DFT results

Q: What does r²SCAN+D3(BJ) give for HgCl (I4/mmm) (on the lattice of HgBr)?
A: The lowest optical phonon at the zone centre (negative if imaginary) is 38.51 cm⁻¹.

Q: What does PET-MAD-S 1.6 (machine-learned potential) give for CuInS2 (R3m)?
A: The energy relative to the I-42d structure is 78.23 meV/atom.

Q: What does DFT-PBEsol give for γ-magnesium silver antimonide ((001) in-plane biaxial strain of +1.2%) (remark: without LO-TO splitting)?
A: The highest zone-center phonon is 185 cm-1.

When Re3B (Cmcm) is measured, the volume is 12.21 Å³/atom (diffraction).
Q: What does DFT-r2SCAN give for Re3B (Cmcm)?
A: The volume is 12.3 Å³/atom.